Calculated properties

vdW-DF3-opt2 predicts that the AgAlSe2 (101) surface (P4_2/m, no. 84) (17.2 Å thick film) has a calculated band gap Eg of 2.37 eV. When bulk AgAlSe2 (I-42d) is measured, the band gap is 2.5 eV.
r2SCAN predicts that Hg substituting for Ga (site 1 of 2) in SrGa4O7 (C2/c) (1 in 8) has a substitutional energy of 6.03 eV.
HSE06 predicts that ScMo2Al3In (Fmm2, no. 42) has a vL (polycrystal) of 6.569 km s⁻¹, a vt (polycrystal) of 3.813 km s⁻¹ and an elastic Debye temperature θD of 487.9 K.
r2SCAN predicts that the HfPd2Si2 (100) surface (I4/mmm, no. 139) (7.8 Å thick film) has an avg. NN distance rNN of 2.439 angstrom, a film thickness t from the outermost nuclear positions of 6.234 angstrom and a min. internuclear distance of 2.286 angstrom.
r2SCAN+SOC gives the (100) surface of Zr2Zn3 (Fdd2) (6.9 Å film) an average DOS within approximately ±0.2 eV of the Fermi level of 1.019 states/eV per atom.
vdW-DF3-opt2 predicts that the V2MoPd (110) surface (P4/mmm, no. 123) (10.8 Å thick film) has an average DOS within approximately ±0.2 eV of the Fermi level of 1.093 states/eV per atom.
HSE06 gives the K2MgSnTe4 (100) surface (I-42m, no. 121) (8.6 Å thick film) a calculated band gap Eg of 2.33 eV.
PET-OMat-S (machine-learned potential) gives the Co3Pd2Ni3 (11-20) surface (R3m, no. 160) (6.4 Å thick film) an E_surf of 1.91 J m⁻².
r2SCAN+D3(BJ)-ATM+SOC gives Zr2PdAl3 (P6_3/mmc, no. 194) an average DOS within approximately ±0.4 eV of the Fermi level of 0.806 states/eV per atom.
r2SCAN gives Pd2Co2Ni2Si2Ge (Pm) (remark: doubtful: a missing or small moment may come from starting with too little spin, or none) a heat of formation of -0.37 eV/atom.
HISS gives a neutral vacancy on the O sublattice (V_O) (site 1 of 3) in KGaCr2O8 (C2/m, no. 12) (calculated in a cell of 36 atoms) (remark: doubtful) a calculated largest gap near EF of 2.838 eV.
HSE06 predicts that a neutral Sb-on-P antisite (site 1 of 5) in In8P5Sb3 (Cm) (32-atom cell, from the pure elements) (remark: doubtful: it includes the strain energy of another functional's geometry) has a formation energy of 0.38 eV.
AM05 predicts that Sc2MnCo2Al (C2/m, no. 12) (remark: doubtful: it includes the strain energy of another functional's geometry) has a heat of formation of -0.35 eV/atom.
r2SCAN+SOC predicts that a neutral Ge-on-Ta antisite in YTaGe (I4/mmm) (30-atom cell, from the pure elements) (remark: doubtful: it includes the strain energy of another functional's geometry) has a formation energy of 0.15 eV.
MS-PBEl predicts that a neutral vacancy on the La sublattice (V_La) in BaMg3La2 (P4/mmm, no. 123) (24 atoms per supercell, pure elements as reference) (remark: doubtful: it includes the strain energy of another functional's geometry) has a formation energy of 1.62 eV.
HSE06 gives Cd at the K position (Cd_K) in KIO3 (R3c, no. 161) (substituted fraction x = 1/6) a substitutional energy of 4.10 eV.